1. Ni9Y2Mg (No. 160): PBEsol (remark: without LO-TO splitting) highest zone-center phonon frequency 329 cm⁻¹
2. Fe2CoPd3Ni2 (R3m): MACE-MPA-0 (machine-learned potential) (remark: without LO-TO splitting) highest zone-center phonon frequency 269 cm⁻¹
3. Cd3MgSeTe3 (No. 160): PET-OMAD-S (machine-learned potential) (remark: without LO-TO splitting) highest zone-center phonon frequency 250 cm⁻¹
4. Mg2CaSrNa2Si2N6 (No. 5): MACE-MPA-0+D3(BJ) (machine-learned potential) (remark: without LO-TO splitting) highest zone-center phonon frequency 846 cm⁻¹
5. NiNa2S2 (No. 72): PET-OMat-S (machine-learned potential) (remark: not the ground state; without LO-TO splitting) highest zone-center phonon frequency 303 cm⁻¹
6. Cs2SrTe2O8 (R-3m): SevenNet-l3i5 (machine-learned potential) (remark: without LO-TO splitting) highest zone-center phonon frequency 809 cm⁻¹
7. Hf2FeIr3 (Cmmm): PBEsol (remark: without LO-TO splitting) highest zone-center phonon frequency 216 cm⁻¹
8. SiH8 (No. 119), external pressure of 2 GPa: PET-OMAD-S+D3(BJ) (machine-learned potential) (remark: without LO-TO splitting) highest zone-center phonon frequency 4042 cm⁻¹
9. Ca2CdO3 (Immm): r2SCAN+D3(BJ) (remark: without LO-TO splitting) highest zone-center phonon frequency 427 cm⁻¹
10. AgLaOSe (No. 129): r2SCAN (remark: without LO-TO splitting) highest zone-center phonon frequency 436 cm⁻¹
11. Ni4W3 (No. 139): EAM (force field) (remark: doubtful: it relaxed to a cell whose proportions differ from the given one's by over 8%; without LO-TO splitting) highest zone-center phonon frequency 244 cm⁻¹
12. LuSF (R-3m), +3.38% shear strain between [0001] and [11-20]: PBEsol (remark: without LO-TO splitting) highest zone-center phonon frequency 464 cm⁻¹
13. Zr4CoN5 (No. 87): PBEsol (remark: not the ground state; without LO-TO splitting) highest zone-center phonon frequency 557 cm⁻¹
14. TlPt6Cr (No. 123): SevenNet-l3i5 (machine-learned potential) (remark: without LO-TO splitting) highest zone-center phonon frequency 223 cm⁻¹
15. Zn2GeO4 (R-3), -3% uniaxial strain along [0001]: PET-OMAD-S+D3(BJ) (machine-learned potential) (remark: without LO-TO splitting) highest zone-center phonon frequency 788 cm⁻¹ [experiment: unstrained Zn2GeO4 (R-3): highest zone-centre phonon 802 cm⁻¹ (micro-Raman)]
16. Ga5In3N5As3 (No. 25): MACE-MPA-0 (machine-learned potential) (remark: doubtful: it relaxed to a cell whose proportions differ from the given one's by over 8%; without LO-TO splitting) highest zone-center phonon frequency 486 cm⁻¹
17. Y4Ru4Ga (C2/m): PBEsol (remark: without LO-TO splitting) highest zone-center phonon frequency 247 cm⁻¹
18. Ag3Ni (No. 194): SevenNet-l3i5 (machine-learned potential) (remark: without LO-TO splitting) highest zone-center phonon frequency 213 cm⁻¹
19. cobalt phosphosulphide (No. 31): PET-OMat-S (machine-learned potential) (remark: without LO-TO splitting) highest zone-center phonon frequency 446 cm⁻¹
20. Fe8PtCo2 (No. 12): EAM (force field) (remark: without LO-TO splitting) highest zone-center phonon frequency 305 cm⁻¹
21. Pt8Nb3Hf (No. 71): SevenNet-l3i5 (machine-learned potential) (remark: without LO-TO splitting) highest zone-center phonon frequency 199 cm⁻¹
22. L10 FeNi (P4/mmm): PBEsol (remark: without LO-TO splitting) highest zone-center phonon frequency 300 cm⁻¹
23. Li4Cd5 (No. 139): PET-OMat-S (machine-learned potential) (remark: without LO-TO splitting) highest zone-center phonon frequency 306 cm⁻¹
24. Ru3Ni4Co (No. 35): PET-OMat-S (machine-learned potential) (remark: without LO-TO splitting) highest zone-center phonon frequency 270 cm⁻¹
25. AlTi4W5 (P4/mmm): SevenNet-0 (machine-learned potential) (remark: doubtful: it relaxed to a cell whose proportions differ from the given one's by over 8%; without LO-TO splitting) highest zone-center phonon frequency 330 cm⁻¹
26. Y2NiAl4Ge2 (I4/mmm): SevenNet-0 (machine-learned potential) (remark: without LO-TO splitting) highest zone-center phonon frequency 302 cm⁻¹
27. FeMo4 (No. 87): PET-OMat-S (machine-learned potential) (remark: without LO-TO splitting) highest zone-center phonon frequency 247 cm⁻¹
28. CoFe9Mn2 (No. 187): MEAM (force field) (remark: without LO-TO splitting) highest zone-center phonon frequency 292 cm⁻¹
29. Mn4CoFe (No. 11): PET-OMat-S (machine-learned potential) (remark: doubtful: it relaxed to a cell whose proportions differ from the given one's by over 8%; without LO-TO splitting) highest zone-center phonon frequency 260 cm⁻¹
30. In4Ag2Au (No. 12): r2SCAN (remark: without LO-TO splitting) highest zone-center phonon frequency 159 cm⁻¹
31. C8H5ClN4 (No. 2): rVV10 (remark: without LO-TO splitting) highest zone-center phonon frequency 3125 cm⁻¹
32. CoWTi4 (No. 65): MACE-MPA-0 (machine-learned potential) (remark: without LO-TO splitting) highest zone-center phonon frequency 246 cm⁻¹